| compound | space group | case | method | result | experiment |
|---|---|---|---|---|---|
| strontium zirconate | Pnma | +3% isotropic strain within the (100) plane | DFT-HSE06 | unit-cell edge length a 5.696 Å; unit-cell edge length b 8.437 Å; lattice parameter c 5.952 Å; D_calc 5.268 g/cm³; mean distance to the closest neighbouring atom 2.203 Å; shortest Sr nearest-neighbour distance 2.586 Å | SrZrO3 (Pnma): a = 5.817, b = 8.205, c = 5.796 Å (quoted experiment, on the paper's own axes); unstrained SrZrO3 (Pnma): density = 5.45 g/cm³ |
| C8H8N4O2 | P21/c | at 1.5 GPa | HSE06+D3 | unit-cell edge length a 6.499 Å; unit-cell edge length b 3.794 Å; lattice parameter c 14.99 Å; D_calc 1.760 g/cm³; mean distance to the closest neighbouring atom 1.134 Å; shortest H nearest-neighbour distance 1.007 Å | - |